First-principles data

Task: estimate the r2SCAN result for CsIF6 (R-3m).
Answer: energy of formation -2.04 eV/atom

Task: estimate the r2SCAN result for Cu₃Rb₂KP₂ (#166).
Answer: lowest optical phonon at the zone centre (negative if imaginary) 55.55 cm⁻¹

Task: estimate the rMS-RPBEl result for AuPt3 (Pmmm) (remark: doubtful: it includes the strain energy of another functional's geometry).
Answer: energy of formation 0.07 eV/atom

Task: estimate the PET-OMAD-S+D3(BJ) (machine-learned potential) result for tetragonal VLaO₄.
Answer: mean lattice thermal conductivity at 300 K 3.963 W/(m K), lattice thermal conductivity across the c axis at 300 K 2.990 W/(m K), lattice thermal conductivity along the c axis at 300 K 5.910 W/(m K) and mean lattice thermal conductivity at 300 K with a single isotope of each element 3.968 W/(m K)

Q: What does r2SCAN give for ZnHg₂Cd₂STe₄ (#8)?
A: The hole mass (harmonic mean over directions) is 0.107 m_e, the highest zone-centre vibration of the computed cell is 286.0 cm⁻¹ and the energy of mixing from Cd4ZnSTe4 and Hg4ZnSTe4 in the Cm structure is 6.546 meV/atom.

Q: What does SG4 give for Mg₂CaSb₂ (#164) (uniaxial [112̄0] strain of +1.5%)?
A: The volume is 27.9 Å³/atom.
As measured, unstrained Mg2CaSb2 (P-3m1) has a volume of 28.51 Å³/atom (diffraction).

Task: estimate the PBEsol result for Sn₂Rh (#140) (+2% isotropic strain within the (110) plane) (remark: without LO-TO splitting).
Answer: top optical phonon 215 cm-1

Task: estimate the SCAN+rVV10 result for In₂Sr₄CaBaO₂ (#139).
Answer: volume 27.5 Å³/atom

Task: estimate the PBEsol result for In2GaAlP4 (I-42m) (remark: without LO-TO splitting).
Answer: top optical phonon 403 cm-1

Q: What does PBEsol give for Heusler SnPd₂Hf (#225) (+1.6% biaxial strain parallel to (001), zero out-of-plane strain) (remark: without LO-TO splitting)?
A: The top optical phonon is 138 cm-1.

Q: What does HSE06 give for Hg8SeTe7 (P3m1)?
A: The volume is 34.7 Å³/atom.

Task: estimate the PBEsol result for AlIn₃N₂As₂ (#5).
Answer: lowest optical phonon at the zone centre (negative if imaginary) 68.64 cm⁻¹

Task: estimate the HSE06 result for InW₃ (#223).
Answer: lowest optical phonon at the zone centre (negative if imaginary) 78.91 cm⁻¹

Q: What does r2SCAN give for Ga₂Al₂N₂PAs (#42)?
A: The volume is 15.6 Å³/atom.

Q: What does r2SCAN+D3(BJ) give for ZnMgCd₄Se₅Te (#8)?
A: The energy of formation is -0.80 eV/atom.

Task: estimate the r2SCAN result for Ir₂CoV₃ (#12) (remark: doubtful: the cell and its end members may not have kept one structure).
Answer: energy of mixing from VIr and VCo in the P4/mmm structure -5.709 meV/atom

Q: What does PBEsol give for ZnMg₂PbSeTe₃ (#38) (constrained to the HgMg₂ZnSeTe₃ lattice) (remark: without LO-TO splitting)?
A: The top optical phonon is 290 cm-1.

Task: estimate the PBEsol result for Pt₃RhHf₂ (#99).
Answer: density of states within about 0.2 eV of the Fermi level 0.845 states/eV per atom, elastic constant C11 228.7 GPa, elastic constant C12 233.7 GPa, elastic constant C13 174.0 GPa, elastic constant C33 272.5 GPa and elastic constant C44 65.02 GPa

Task: estimate the PBEsol result for Zr₃HfSc (#8) (+0.8% isotropic strain within the (001) plane) (remark: without LO-TO splitting).
Answer: top optical phonon 197 cm-1

Task: estimate the PBEsol result for Be₂CsCl₅ (#5).
Answer: mean distance from Be to its 4 nearest neighbours 2.028 Å

Task: estimate the PBEsol result for VPd2Ag (Fmmm).
Answer: bulk modulus 179 GPa

Q: What does PBEsol give for Mg₄STe₂Se (#6)?
A: The bulk modulus is 42 GPa.

Q: What does HISS give for GaBeB (#216) (remark: without LO-TO splitting)?
A: The top optical phonon is 474 cm-1.

Task: estimate the sX-LDA result for HfSnSSe₃ (#156).
Answer: calculated band gap 0.64 eV

Task: estimate the PBEsol result for SrBa₇O₈ (#187).
Answer: static permittivity 26.5

Task: estimate the r2SCAN result for BaLaCuSe4 (I4mm).
Answer: lowest optical phonon at the zone centre (negative if imaginary) 57.45 cm⁻¹

Task: estimate the HSE06 result for Ga₃Mg₅Sr₂ (#38).
Answer: energy of formation -0.25 eV/atom

Task: estimate the PET-OMat-S+D3(BJ) (machine-learned potential) result for CdMgS₂ (#7).
Answer: energy of formation -1.04 eV/atom

Task: estimate the LDA result for CuPdIn (C2/m) (remark: doubtful: it includes the strain energy of another functional's geometry).
Answer: energy of formation -0.23 eV/atom

Q: What does HSE06 give for La3Au3SbAs2H3 (R3)?
A: The calculated band gap is 0.69 eV.

Q: What does r2SCAN give for WMo₂Cr₃B₆ (#5)?
A: The lowest optical phonon at the zone centre (negative if imaginary) is 181.1 cm⁻¹.

Q: What does PBEsol give for B8 BaO (uniaxial [11̄00] strain of +2.4%)?
A: The energy relative to the unstrained cell is 2.472 meV/atom and the uniaxial stress, positive in tension is 1.780 GPa.